Calculated properties

- In3AlGaP2As3 (space group Pm), -2.4% uniaxial strain along [001]: PET-OMAD-S (machine-learned potential) V/N 24.6 Å^3/atom
- BaYLiS₃ (space group P2₁/m): r2SCAN meta-GGA V/N 24.8 Å^3/atom
- CoPt₂Cu₂Al (space group Fmm2), 3 GPa: PET-OMat-S (machine-learned potential) V/N 13.7 Å^3/atom
- CaIrO3-type Al2O3 (space group Cmcm): DFT (PBEsol) V/N 8.2 Å^3/atom; vs observed: Al2O3 (R-3c): volume 8.48 Å³/atom (diffraction)
- Ir₄Pt₆Ni₂CuAu₃ (space group P1), 1.5 GPa: HSE06 hybrid DFT V/N 14.5 Å^3/atom
- Lu₂InGaC₂O₂ (space group P3m1): SevenNet-0+D3(BJ) (machine-learned potential) V/N 14.0 Å^3/atom
- AgGa₂S₃I (space group Cm): DFT-LDA V/N 22.9 Å^3/atom
- GeH₄ (monogermane) (space group P2₁2₁2₁): DFT-LDA V/N 10.4 Å^3/atom
- PbSn₂Se₃ (space group Immm): DFT-LDA V/N 26.1 Å^3/atom
- TiSnPtS₆ (space group P3̄1c): rev-vdW-DF2 V/N 21.0 Å^3/atom
- B2 plutonium selenide: r2SCAN meta-GGA V/N 23.2 Å^3/atom; vs observed: PuSe (Fm-3m): volume 24.05 Å³/atom (diffraction)
- MnPt₂Ni₃ (space group Pmmm), 12 GPa: PET-OMat-S (machine-learned potential) V/N 11.8 Å^3/atom
- InAl3PAs3 (space group P3m1): GFN1-xTB (tight binding) V/N 22.6 Å^3/atom
- CClN (space group Pmmn): rVV10 V/N 19.2 Å^3/atom; vs observed: volume 21.63 Å³/atom (diffraction)
- Pb2MnWO6 (space group C2/m): CHGNet 0.3.0 (machine-learned potential) V/N 13.8 Å^3/atom
- PbZn₂S₃ (space group P3m1): MS0 V/N 23.9 Å^3/atom
- C6H9GaF3NO (space group P21/c): SevenNet-l3i5+D3(BJ) (machine-learned potential) V/N 9.7 Å^3/atom
- MnSi (manganese silicide) (space group Pm3̄m): SevenNet-l3i5 (machine-learned potential) V/N 11.2 Å^3/atom; vs observed: MnSi (P213): volume 11.82 Å³/atom (diffraction)
- Ti2Rh3 (space group Immm): DFT (PBEsol) V/N 14.4 Å^3/atom
- PuGe (space group Pnma), biaxial ε_∥ = +1%, (100) plane: DFT (PBEsol) V/N 22.3 Å^3/atom
- As4SnS8 (space group F-43m), at 4.5 GPa: r2SCAN meta-GGA V/N 21.8 Å^3/atom
- WIrCo₂ (space group Cmcm), biaxial ε_∥ = -0.8%, (010) plane: DFT (PBEsol) V/N 12.2 Å^3/atom
- Cr₂MoVN₄ (space group P6̄m2), biaxial ε_∥ = -2.25%, (0001) plane: HSE06 hybrid DFT V/N 8.2 Å^3/atom
- Sc₂PdGa₂ (space group P4/mbm): HSE06 hybrid DFT V/N 18.2 Å^3/atom
- VMo₃Se₇Te (space group P3m1): r2SCAN+D3(BJ) V/N 20.9 Å^3/atom
- CuWSe₄ (space group P2/c): r2SCAN meta-GGA V/N 21.1 Å^3/atom
- L12 Ni3Ge (space group Pm-3m): MS2 V/N 10.9 Å^3/atom
- HfTiO₄ (hafnium titanate) (space group P4̄2₁m), biaxial ε_∥ = -0.5%, (001) plane: r2SCAN meta-GGA V/N 11.3 Å^3/atom
- Ga₃Al₂As₂Sb₃ (space group I4̄m2): MACE-MPA-0 (machine-learned potential) V/N 27.2 Å^3/atom
- Mg₂Fe₃In (space group R3̄m): DFT (PBEsol) V/N 15.5 Å^3/atom
- Al₂GeTe (space group I4̄2d), 4 GPa: SCAN V/N 25.1 Å^3/atom
- Pb2CdBeTe4 (space group P3m1): PET-OMat-S (machine-learned potential) V/N 37.2 Å^3/atom